DFT results

EAM (force field) gives Al6Ag in R-3 a volume of 16.7 Å³ per atom.
DFT (PBEsol) gives hawleyite (cadmium sulphide) ((110) plane strained biaxially by +2.25%) a shear modulus (VRH average) of 18.36 GPa, an aggregate Young's modulus Y (VRH) of 49.55 GPa, an energy relative to the unstrained structure of 6.728 meV/atom, a mean in-plane normal stress in the tension-positive convention of 2.026 GPa and a Hill-averaged Poisson ratio of 0.349. Measurements on unstrained CdS (P63mc) find a shear modulus of 15 GPa. Measurements on unstrained CdS (hexagonal, P63mc) find a Young's modulus of 42 GPa (polycrystal, 293 K) and a Poisson's ratio of 0.38 (293 K, polycrystal average from single-crystal data).
EAM (force field) gives Al3Co in P4/mmm a shear modulus (VRH average) of 37.82 GPa, an aggregate Young's modulus Y (VRH) of 99.10 GPa, an elastic stiffness coefficient c11 of 152.0 GPa, an elastic stiffness coefficient c12 of 53.95 GPa, an elastic stiffness coefficient c13 of 69.57 GPa and an elastic stiffness coefficient c33 of 101.9 GPa.
DFT-LDA gives Mg2Si in Fm-3m (-2.25% biaxial strain in the (001) plane) a volume of 19.7 Å³ per atom. When unstrained Mg2Si (Fm-3m) is measured, the volume is 21.22 Å³/atom (diffraction).
DFT (PBEsol) gives Ni2CaGe2 in I4/mmm an elastic stiffness coefficient c33 of 152.3 GPa, an elastic stiffness coefficient c44 of 44.89 GPa, a Hill-averaged Poisson ratio of 0.316, a longitudinal sound velocity v_l (polycrystalline) of 4.967 km/s, an isotropic aggregate V_S of 2.574 km/s and a Debye characteristic temperature from elastic data of 339.6 K.
DFT (PBEsol) predicts that w-boron nitride ((10-10) plane strained biaxially by +1%) has an energy relative to the unstrained structure of 3.546 meV/atom and a mean in-plane normal stress in the tension-positive convention of 9.974 GPa.
DFT (r2SCAN) predicts that CsBr2F in P4/mmm (+3% biaxial strain in (001), no Poisson relaxation) has a mean NN distance of 2.585 Å, a shortest F–neighbor distance in the first coordination shell of 2.475 Å and a longest F bond length in the first coordination shell of 2.475 Å.
revPBE gives cubic gallium phosphide a hole conductivity effective mass (directional harmonic mean) of 0.222 m0. Measurements on it find a hole mass of 0.6 m_e (cubic).
DFT (PBE) gives argutite (germania) ((001) plane strained biaxially by +1.5%) an energy relative to the unstrained structure of 3.496 meV/atom and a mean in-plane normal stress in the tension-positive convention of 4.191 GPa.
DFT (PBEsol) predicts that B1 barium sulfide (+2.4% biaxial strain in (001), no Poisson relaxation) has an energy relative to the unstrained structure of 11.86 meV/atom and a mean in-plane normal stress in the tension-positive convention of 2.484 GPa.
DFT (r2SCAN) gives Al2PAs in P-4m2 (+1% biaxial strain in the (001) plane) a hole conductivity effective mass (directional harmonic mean) of 0.309 m0, an energy relative to the unstrained structure of 1.692 meV/atom and a mean in-plane normal stress in the tension-positive convention of 1.262 GPa.
hybrid DFT (HSE06) predicts that magnesium oxide (MgO) in Fm-3m ([001]–[110] shear strain: +6.75%) has a computed lowest direct bandgap of 6.132 eV. In experiments on unstrained MgO (NaCl type, Fm-3m), the band gap is 8.0 eV.
DFT-LDA predicts that rock salt tantalum carbide (+1.6% biaxial strain in (001), no Poisson relaxation) has a minimum optical phonon frequency ω_min at the Γ point (imaginary modes negative) of 513.3 cm^-1.
DFT-LDA predicts that InCu2Hf in Fm-3m has a near-Fermi-level density of states (DOS, window half-width ≈ 0.2 eV) of 0.309 states/eV per atom and a mean magnitude of the group velocity on the Fermi surface of 7.517 10⁵ m/s.
DFT (PBEsol) predicts that delafossite CuScO2 in R-3m (at 2.5 GPa) has a minimum optical phonon frequency ω_min at the Γ point (imaginary modes negative) of 132.2 cm^-1.
DFT (PBEsol) predicts that Li4HI3 in Pm-3m has a K_0 of 23 GPa.
DFT (PBEsol) predicts that cubic cadmium telluride ((001) plane strained biaxially by +1%) has an energy relative to the unstrained structure of 0.685 meV/atom and a mean in-plane normal stress in the tension-positive convention of 0.392 GPa.
DFT (PBEsol) predicts that ZrHf2CN2 in P-3m1 has a minimum optical phonon frequency ω_min at the Γ point (imaginary modes negative) of 120.2 cm^-1, a ρ_ab (phonon-limited, 300 K) of 13.21 μΩ-cm, a phonon-limited resistivity along the c axis at 300 K of 13.14 μΩ-cm, an electron-phonon coupling constant λ of 0.584 and an average distance an electron travels between collisions at 300 K of 7.120 nm.
GLLB-SC gives ZnTe in F-43m (at 0.5 GPa) a computed bandgap of 2.15 eV. Experiment gives ZnTe (F-43m) at ambient pressure a band gap of 2.26 eV.
DFT-LDA predicts that TiSiC2 in P3m1 (uniaxial [11-20] strain of +2.25%, laterally clamped) has an energy relative to the unstrained structure of 6.194 meV/atom and a stress along the uniaxial loading direction (positive for tension) of 7.604 GPa.
PBE+SOC gives sphalerite-type cadmium selenide (at 1.5 GPa) a computed lowest direct bandgap of 0.530 eV. In experiments on CdSe (zincblende, F-43m) at ambient pressure, the band gap is 1.7 eV (300 K).
GFN1-xTB (tight binding) predicts that alpha-Ti in P63/mmc (-1.6% biaxial strain in the (0001) plane) (remark: without LO-TO splitting) has a highest phonon wavenumber at q = 0 (without LO–TO splitting) of 303 cm^-1.
DFT (PBE) predicts that HAlO2 in Pmn21 has a volume of 7.2 Å³ per atom. Experimentally, HAlO2 (Pmn21) has a volume of 7.05 Å³/atom (diffraction).
GW (G₀W₀@PBEsol) predicts that GaYN2 in P-4m2 ((001) plane strained biaxially by -3%) has a computed bandgap of 1.42 eV.